compound & space group & system & functional & remark & result & measured \\
\hline
CoLa$_2$Ni & R3m, no. 160 & (11$\bar{2}$0) surface plane, t$_{film}$ = 4.0 Å & DFT-PBE & doubtful: the cell's symmetry or starting geometry may have kept it from a lower structure & avg. NN distance r$_{NN}$ 2.346 Å; film thickness t from the outermost nuclear positions 2.346 Å; separation of the closest pair of atoms 2.300 Å & - \\
InN (indium nitride) & - & (10$\bar{1}$0) surface plane, t$_{film}$ = 6.2 Å & HSEsol & - & valence band maximum below the vacuum level 5.82 eV & - \\
B$_2$FeNi & Pmn2$_1$, no. 31 & (010) surface plane, t$_{film}$ = 10.4 Å & DFT-r2SCAN & doubtful & specific surface energy 2.65 J m⁻² & - \\
Ge$_2$S$_5$SbSc & P3m1, no. 156 & 2D sheet, 1 monolayer & DFT-HSE06 & doubtful & valence band maximum below the vacuum level 6.57 eV & - \\
GeSiO4 & Cmmm & (100) surface, 6.1 Å film & DFT-PBEsol & - & valence band maximum below the vacuum level 8.21 eV & - \\
ZnSe (zinc selenide) & - & (110) surface plane, t$_{film}$ = 10.0 Å & DFT-PBEsol & - & valence band maximum below the vacuum level 5.66 eV & ionisation energy = 6.82 eV ((110) face) \\
hexagonal close-packed titanium & - & (0001) surface plane, t$_{film}$ = 9.3 Å & DFT-PBE & - & near-Fermi-level density of states (DOS, window half-width ≈ 0.2 eV) 1.736 states/eV per atom & - \\
Ba$_3$Co$_4$O$_{12}$Sr & Pm, no. 6 & substitutional Fe impurity at the Co site (Fe$_{\mathrm{Co}}$) (site 1 of 4), doped with 25% iron & DFT-PBEsol & - & a 4.749 Å; unit-cell edge length b 5.554 Å; c lattice constant 9.567 Å; ⟨d$_{NN}$⟩ (dopant site, 6-fold coordination) 1.854 Å; change in average atomic volume 0.480 % & - \\
Al$_2$GaLi$_3$O$_6$ & P31m, no. 157 & (10$\bar{1}$0) surface plane, t$_{film}$ = 9.3 Å & HSE06@PBE & - & valence band maximum below the vacuum level 7.23 eV & - \\
CsKGe2I6 & R3m & - & PET-OMAD-S (machine-learned potential) & doubtful: the cell and its end members may not have kept one structure & mixing energy relative to CsGeI$_3$ and KGeI$_3$ in the R3m structure 0.380 meV/atom & - \\
AlAs (aluminum arsenide) & - & (110) surface plane, t$_{film}$ = 8.1 Å & PW91 & - & CBM depth below vacuum 4.23 eV & AlAs (F-43m): electron affinity = 3.5 eV (300 K) \\
C$_2$GeSi$_3$ & I$\bar{4}$m2, no. 119 & (100) surface plane, t$_{film}$ = 4.9 Å & DFT-PBEsol & - & avg. NN distance r$_{NN}$ 1.954 Å; film thickness t from the outermost nuclear positions 4.689 Å; separation of the closest pair of atoms 1.827 Å & - \\
O$_6$ReW & P4/mmm, no. 123 & substitutional N impurity at the O site (N$_{\mathrm{O}}$) (next to 2 Re), 1 out of 24 & DFT-PBE & doubtful & near-Fermi-level density of states (DOS, window half-width ≈ 0.4 eV) 0.144 states/eV per atom & - \\
C$_2$CrN$_2$W$_3$ & Fmm2, no. 42 & neutral vacant W site (Va$_{\mathrm{W}}$) (next to 4 C and 2 N), (001) biaxial strain ε = -2.4% (indexed on the ordered crystal's axes), 24 atoms per cell & DFT-r2SCAN & - & near-Fermi-level density of states (DOS, window half-width ≈ 0.4 eV) 0.242 states/eV per atom; spin polarisation near the Fermi level -0.44 %; total spin magnetic moment of the cell 2.127 μB; maximum spin magnetic moment on a single atom 1.247 μB & - \\
GeRuSc & P$\bar{6}$2m, no. 189 & (10$\bar{1}$0) surface plane, t$_{film}$ = 17.8 Å & DFT (LDA) & - & avg. NN distance r$_{NN}$ 2.545 Å; film thickness t from the outermost nuclear positions 16.41 Å; separation of the closest pair of atoms 2.412 Å & - \\
FeSb$_2$ (iron diantimonide) & Pnnm, no. 58 & (001) surface plane, t$_{film}$ = 7.8 Å & DFT-PBEsol & doubtful & near-Fermi-level density of states (DOS, window half-width ≈ 0.2 eV) 0.889 states/eV per atom & - \\